Calculated properties

When MnFeSc2O6 (Ibca) is calculated with r²SCAN+U, the computed least direct gap is 1.69 eV.
We ran r²SCAN+rVV10 on YSnVS5 (Pbam, no. 55) and found that its formation energy is -1.3 eV per atom.
When Cr2RuSb6 (I4/mcm, no. 140) is calculated with r²SCAN+rVV10 (remark: the magnetic order is undecided), the largest atomic moment is 3.53 μB, the magnetisation is 0.44 T, the size of the spin polarisation at Fermi level is 47 % and the lead of parallel spins over the best other order is 1 meV per magnetic atom.
When BaMgZrTe4 (I-4, no. 82) is calculated with r²SCAN+rVV10, the volume is 38 Å³ per atom.
We ran r²SCAN+rVV10 on Zr2PtSb4 (C2/m, no. 12) and found that its formation energy is -0.6 eV per atom.
In experiments on Ga2O3 (β, C2/m), the band gap is 4.6 eV. When Ga2O3 (I4/m) is calculated with DD-RSH-CAM with spin-orbit coupling, the computed band gap is 6.6 eV.
We ran r²SCAN on the MnCu4Sn(311) surface (F-43m, no. 216) and found that its surface energy is 1.5 J/m².
When BiRuO4 (Pbcn, no. 60) is calculated with r²SCAN, the density is 7.63 g/cm³, the energy above competing phases is -36 meV/atom and the cohesive energy is 4.53 eV/atom.
We ran r²SCAN+rVV10 on Zn2Nb2Se5 (Pca2_1, no. 29) and found that its net magnetic moment is 0.0 μB per atom.
Experiment gives MoIr (Pmma) a volume of 14.64 Å³/atom (diffraction). We ran r²SCAN on MoIr (I41/amd) (no spin) and found that its volume is 15 Å³ per atom.
We ran HSE06 on cerium vanadate (C2/m, no. 12) (remark: the magnetic order is undecided) and found that its largest atomic moment is 0.70 μB, its magnetisation is 0.13 T and its lead of parallel spins over the best other order is 0.0 meV per magnetic atom.
When the Heusler Co2FeSi(110) surface is calculated with r²SCAN, the work function is 4.9 eV.
When NiGaF5 (Immm, no. 71) is calculated with r²SCAN+U, the density is 4.32 g/cm³ and the energy above competing phases is 93 meV/atom.
We ran r²SCAN on the Ca2RuTcO6(21-1) surface (P2_1/c, no. 14) and found that its work function is 4.4 eV.
When CoSnF4 (P2/c, no. 13) is calculated with r²SCAN+U+rVV10, the volume is 14 Å³ per atom.
When YRu3Te3O18 (R32, no. 155) (double counting: following, bands: pbesol, kelvin: 600) is calculated with PBEsol+DMFT at 600 K, paramagnetic, the gap of the paramagnet by DMFT is 0.6 eV, the paramagnet's largest lasting local moment along one axis by DMFT is 2.33 μB and the largest instantaneous local moment along one axis by DMFT is 2.66 μB.
When the zirconium titanate(120) surface (Pca2_1, no. 29) is calculated with r²SCAN, the surface energy is 1.4 J/m².
When Sc7Pd3H8 (P4/mmm, no. 123) is calculated with r²SCAN (remark: the crystal is unstable), the energy to give off H2 is 2.02 eV per molecule.
When Ru6Si (Cmcm) is calculated with r²SCAN, the volume is 14 Å³ per atom.
Experimentally, NaMnO2 (β, Pmmn) has a density of 4.2 g/cm³. We ran r²SCAN+U on sodium manganese dioxide (P2_1/c, no. 14) and found that its density is 4.29 g/cm³ and its energy above competing phases is 35 meV/atom.
When MgPd9P12 (P2_1/c, no. 14) (spin polarization neglected) is calculated with r²SCAN+rVV10, the formation energy is -0.5 eV per atom.
We ran r²SCAN on TmFePd6 (P4/mmm) and found that its volume is 16 Å³ per atom.
We ran r²SCAN on CrRu4Ga2Al (I4_1/amd, no. 141) and found that its shear modulus is 105 GPa and its Young's modulus is 271 GPa.
When MoAgSi2 (P4mm) is calculated with r²SCAN (remark: the magnetic order is undecided), the largest atomic moment is 0.30 μB, the magnetisation is 0.04 T, the size of the spin polarisation at Fermi level is 45 % and the lead of parallel spins over the best other order is 0.0 meV per magnetic atom.
When Ga2SbAs3 (P3_1, no. 144) is calculated with r²SCAN+rVV10, the net magnetic moment is 0.0 μB per atom.
Measurements on BaFe12O19 (M-type hexagonal ferrite, P63/mmc) find a saturation magnetisation of 0.47 T (bulk, approximate). Measurements on BaFe12O19 (P63/mmc) find an ordered moment of 4.27 μB (single crystal, for Fe, 4 K, single-crystal neutron diffraction). When barium hexaferrite (P6_3mc, no. 186) is calculated with HSE06 (remark: the magnetic order is undecided), the largest atomic moment is 3.99 μB, the magnetisation is 0.67 T and the lead of parallel spins over the best other order is -221 meV per magnetic atom.
We ran r²SCAN on GaAlO3 (R-3, no. 148) and found that its formation energy is -2.7 eV per atom.
We ran r²SCAN on KBa2Nb2MoO9 (P-3m1) and found that its largest atomic moment is 1.31 μB, its magnetisation is 0.00 T and its lead of parallel spins over the best other order is -182 meV per magnetic atom.
When RuIrTeO6 (P2_1/c, no. 14) is calculated with r²SCAN+rVV10, the density is 8.09 g/cm³, the energy above competing phases is 21 meV/atom, the cohesive energy is 4.87 eV/atom and the states at Fermi level is 0.16 per eV per atom.
When chalcopyrite cadmium germanium arsenide is calculated with G0W0 from HSE06 with spin-orbit coupling, the inversion energy by G0W0 (negative if inverted) is 0.56 eV, the margin of the class by G0W0 is 0.56 eV and the lasting inversion energy by G0W0 is 0.56 eV.
We ran HSE06 on Cu5O4F (P-1, no. 2) and found that its volume is 13 Å³ per atom.
We ran r²SCAN on MgNb2N4 (Cmcm, no. 63) and found that its density is 5.66 g/cm³, its energy above competing phases is 127 meV/atom and its cohesive energy is 5.88 eV/atom.